Cs2SnGe3O9 (P6_3/m) by HSE06 hybrid DFT => calculated smallest direct gap 4.88 eV, calculated E_gap with SO coupling 4.70 eV
copper gallium chloride (CuGaCl4) (P-42c) by HSE06 hybrid DFT => calculated smallest direct gap 3.86 eV
GaPSe2S2 (C2) by HSE06 hybrid DFT => calculated smallest direct gap 2.95 eV
barium cadmium selenide (BaCdSe2) (Pnma) by HSEsol => calculated smallest direct gap 2.07 eV, density ρ 5.82 g/cc, decomposition energy ΔEd (compound minus competing phases) 31 meV/atom
zinc-blende gallium antimonide (F-43m) by HSEsol => calculated smallest direct gap 0.89 eV, calculated E_gap with SO coupling 0.65 eV, density ρ 5.67 g/cc, decomposition energy ΔEd (compound minus competing phases) -228 meV/atom [expt.: band gap 0.75 eV (zincblende, 300 K), band gap 0.73 eV (zinc blende, 300 K, direct), density 5.619 g/cm³ (single crystal, 293 K)]
calcium magnesium telluride (Ca3MgTe4) (Cmmm) by r2SCAN meta-GGA => calculated smallest direct gap 2.07 eV
sodium hexahydroxyplatinate(IV) (Na2Pt(OH)6) (P-3) by HSE06 hybrid DFT => calculated smallest direct gap 4.51 eV, calculated E_gap with SO coupling 4.48 eV
magnesium zirconium nitride (MgZrN2) (I4_1/amd) by r2SCAN meta-GGA => calculated smallest direct gap 1.01 eV
thulium copper molybdenum oxide (TmCuMo2O8) (I-4) by HSE06 hybrid DFT (remark: 4f levels left out) => calculated smallest direct gap 2.08 eV
M-yttrium tantalate by HSE06 hybrid DFT => calculated smallest direct gap 5.92 eV, calculated E_gap with SO coupling 5.74 eV, density ρ 7.56 g/cc, decomposition energy ΔEd (compound minus competing phases) 6 meV/atom [expt.: optical gap 5.0 eV (single crystal, absorption edge from Tauc plots of polarized transmittance), band gap 5.0 eV (transmittance); YTaO4 (phase not stated): density 7.5 g/cm³ (Nb-activated phosphor)]
thortveitite-type Sc2Ge2O7 (C2/m) by HSE06 hybrid DFT => calculated smallest direct gap 6.36 eV
GaSi3C3N (Pm) by HSE06 hybrid DFT => calculated smallest direct gap 4.22 eV